Calculated properties

Task: estimate the r2SCAN result for the (1 0 0) monoclinic Pb2TeO5 surface (space group C2/c).
Answer: γ_surf 0.34 J/m²

Q: What does r2SCAN give for Hf2VIr3 (space group R-3m)?
A: The bulk modulus B0 is 249 GPa.

Task: estimate the r2SCAN result for monoclinic MnSc4S7 (space group Cm).
Answer: max. atomic moment 4.28 Bohr magnetons, saturation magnetization 0.00 T and ferromagnetic stabilization energy relative to the lowest competing magnetic order -16 meV per magnetic atom

Task: estimate the r2SCAN+rVV10, for the best-conducting or the mean polarisation result for tetragonal Mg4Ni (space group I4/m).
Answer: lowest plasmon energy (best-conducting or mean polarization) 11.65 eV

Q: What does r2SCAN give for chalcopyrite AuInS2?
A: The heat of formation is -0.39 eV per atom.

Q: What does r2SCAN+rVV10 give for monoclinic Cd3(AsO4)2 (space group P2_1/c)?
A: The density is 5.67 g/cm^3, the energy relative to competing phases is 13 meV per atom and the cohesive energy is 3.98 eV per atom.

Q: What does r2SCANh give for rhombohedral CsBe2(BO3)F2 (space group R32)?
A: The theoretical Eg (direct) is 7.57 eV, the theoretical band gap in the presence of spin-orbit coupling is 7.55 eV, the density is 3.37 g/cm^3 and the energy relative to competing phases is -28 meV per atom.
In experiments on CsBe2(BO3)F2 (R32), the optical gap is 8.23 eV (UV absorption edge).

Task: estimate the PBEsol result for cubic ZrTa3N4 (space group Pm-3m).
Answer: heat of formation -1.26 eV per atom

Q: What does r2SCAN give for the (100) surface of Cu2Sb-type MnAlGe (space group P4/nmm)?
A: The WF is 4.60 eV.

Task: estimate the r2SCAN result for rhombohedral Y3MnCo8 (space group R-3m).
Answer: photon-energy span of the hyperbolic band 0.00 eV, metric chroma (C*) 2, CIE L* 81, a* 1, CIE b* 2 and minimum principal-axis plasma energy ħω_p,min 2.64 eV

Task: estimate the Boltzmann equation in r2SCAN, with Cu's mass set to 107.9 result for tetragonal Cu2InGaS4 (space group I-42m) (temperature: 300, mass of: Cu, mass: 107.9).
Answer: average lattice thermal conductivity at 300 K (BTE, r2SCAN) with the atomic mass of one element changed 5.55 W/(m·K), largest eigenvalue of κ_lat (r2SCAN, phonon BTE, T = 300 K, one element's mass altered) 6.00 W/(m·K), r2SCAN BTE phonon thermal conductivity κph in the direction of poorest heat conduction at 300 K, with one element assigned a different mass 4.65 W/(m·K), lattice thermal conductivity anisotropy κ_max/κ_min at 300 K with one element's mass changed (BTE, r2SCAN) 1.29, isotopically pure average lattice thermal conductivity at 300 K (r2SCAN, BTE, one element's mass changed) 5.60 W/(m·K) and mean fractional linewidth ⟨Γ/ω⟩ at T = 300 K from the phonon BTE (r2SCAN, one element assigned a different mass) 1.84 %

Task: estimate the r2SCAN result for trigonal LaGaTeO6 (space group P-31c).
Answer: net spin moment 0.00 μB per atom